formula & symmetry & theory & remark & result & observed \\
\hline
monoclinic CrTiO$_3$F & Cc & GGA-PBE & - & maximum local moment m$_{max}$ 2.29 μB; energy advantage of parallel spin alignment over the best alternative arrangement -0.4 meV per magnetic atom & - \\
NdCuSi & P63/mmc & r²SCAN & 4f levels left out & computed E$_{gap}$ 0.00 eV & - \\
orthorhombic zirconium nitride iodide & Amm2 & r2SCAN+rVV10 & - & calculated density 5.55 g/cm^3; formation energy ΔE$_{cp}$ relative to the most competing phases 59 meV/atom; E$_{coh}$ 5.68 eV/atom & ZrNI (FeOCl type, Pmmn): density = 5.31 g/cm³ (X-ray density, X-ray powder diffraction) \\
tetragonal LaAuAl$_2$Ge & I4mm & GGA-PBE & - & volume 20.9 Å³/atom & - \\
cubic KNa$_3$H$_4$ & Pm$\bar{3}$m & r²SCAN & - & net magnetic moment μ 0.00 μ_B/atom & - \\
hexagonal KSnAs & P6$_3$mc & GGA-PBE & - & volume 33.0 Å³/atom & volume = 31.21 Å³/atom (diffraction) \\
rhombohedral Cu$_3$FeF$_6$ & R$\bar{3}$ & r2SCAN+U & - & maximum local moment m$_{max}$ 4.07 μB; saturation magnetization 0.00 T; energy advantage of parallel spin alignment over the best alternative arrangement -3 meV per magnetic atom & - \\
hexagonal cobalt monotelluride & P6$_3$/mmc & r²SCAN & - & volume 18.7 Å³/atom & - \\
triclinic Mn$_5$F$_{12}$ & P$\bar{1}$ & r²SCAN & - & E$_f$ -2.86 eV/atom & - \\
orthorhombic ZnPt(CN)$_2$ & Cmcm & r²SCAN & - & calculated density 5.42 g/cm^3; E$_{coh}$ 5.24 eV/atom & - \\
triclinic C$_3$H$_2$S$_3$ & P1 & HSE & - & computed E$_g$ (direct) 2.46 eV & - \\
rhombohedral Tl$_2$PbTe$_2$ & R$\bar{3}$m & r2SCAN+rVV10 & - & volume 36.0 Å³/atom & - \\